Simulation summary

CHGNet 0.3.0 (machine-learned potential) predicts that tetragonal Ti3WRu3Co (space group P4mm) has a bulk modulus of 203 GPa.

PET-MAD-S 1.6 (machine-learned potential) predicts that monoclinic Ba2N6IBr (space group Pm) has a bulk modulus of 32 GPa.

PET-OMat-S (machine-learned potential) gives monoclinic Au2Ag2In (space group C2/c) a bulk modulus of 93 GPa.

PET-OMat-S (machine-learned potential) gives Ta2PdSb3 (space group P-4m2) a bulk modulus of 125 GPa.

PET-OMat-S (machine-learned potential) gives tetragonal Ti4MoPt3 (space group P4/mmm) a bulk modulus of 179 GPa.

r2SCAN+D3(BJ) gives trigonal WMo3S7Se (space group P3m1) a bulk modulus of 59 GPa.

MACE-MPA-0 (machine-learned potential) predicts that tetragonal NpCuAsO (space group P4/nmm) has a bulk modulus of 96 GPa.

PET-OMat-S (machine-learned potential) predicts that cubic Mn3Sn (space group Pm-3n) (remark: not the ground state) has a bulk modulus of 64 GPa. Measurements on Mn3Sn (hexagonal kagome, antiferromagnetic, P63/mmc) find a bulk modulus of 64.5 GPa (single crystal, 300 K, resonant ultrasound spectroscopy).

r2SCAN meta-GGA predicts that trigonal MgCdZn4Se6 (space group P3m1) has a bulk modulus of 59 GPa.

rVV10 gives rhombohedral Pd2S3 (space group R-3m) a bulk modulus of 74 GPa.

DFT (PBEsol) gives tetragonal Pd2AuIn (space group P4/mmm) a bulk modulus of 167 GPa.

PET-OMat-S (machine-learned potential) gives monoclinic SrPb5Te6 (space group C2/m) a bulk modulus of 38 GPa.

HSE06 hybrid DFT predicts that Cd3PCl3 (space group Pm) (on the lattice of Cd3AsCl3) has a bulk modulus of 18 GPa.

MACE-MPA-0 (machine-learned potential) gives monoclinic PtNi3Ge4 (space group Pm) a bulk modulus of 124 GPa.

EAM (force field) gives tetragonal TiW5Al2 (space group P-4m2) a bulk modulus of 254 GPa.

MACE-MPA-0 (machine-learned potential) gives α-NbO2 (space group I41/a) a bulk modulus of 210 GPa. As measured, it has a bulk modulus of 235 GPa.

DFT (PBEsol) predicts that Nb2Rh2InSb (space group I-42d) has a bulk modulus of 171 GPa.

rev-vdW-DF2 gives SiSb4Te7 (space group P-3m1) a bulk modulus of 36 GPa.

PET-OMAD-S (machine-learned potential) gives tetragonal BaMg2AgSi (space group I4mm) a bulk modulus of 43 GPa.

PET-OMat-S (machine-learned potential) predicts that orthorhombic La2LiAuIn4 (space group Amm2) has a bulk modulus of 53 GPa.

SevenNet-0 (machine-learned potential) gives tetragonal CoAg2Cu (space group P4/mmm) a bulk modulus of 99 GPa.

DFT (PBEsol) predicts that rhombohedral CdSc4Ir2 (space group R-3m) has a bulk modulus of 117 GPa.

PET-OMAD-S (machine-learned potential) gives rhombohedral CdPbSSe (space group R3m) a bulk modulus of 63 GPa.

r2SCAN meta-GGA gives orthorhombic ordered Sc0.2Al0.8N (space group Imm2) a bulk modulus of 195 GPa.

MACE-MPA-0 (machine-learned potential) gives rhombohedral Mn5Ga2C3 (space group R-3m) a bulk modulus of 120 GPa.

MACE-MPA-0 (machine-learned potential) gives monoclinic La4SnSbTe2 (space group P2/m) (same cell size and shape as La4SnAsTe2) a bulk modulus of 57 GPa.

HSE06 hybrid DFT predicts that Hf2CAs (space group P63/mmc) has a bulk modulus of 183 GPa.

DFT (PBEsol) gives tetragonal SrAu3Pb (space group P4/nmm) a bulk modulus of 67 GPa.

DFT (PBEsol) gives hexagonal Sc2AsTe (space group P63/mmc) a bulk modulus of 82 GPa.

DFT (PBEsol) gives Sc6HfZrO2 (space group Cm) a bulk modulus of 93 GPa.

MACE-MPA-0 (machine-learned potential) predicts that KBi2 (space group Fd-3m) has a bulk modulus of 26 GPa.

PET-OMat-S (machine-learned potential) predicts that trigonal Ru7IrNi2 (space group P3m1) has a bulk modulus of 275 GPa.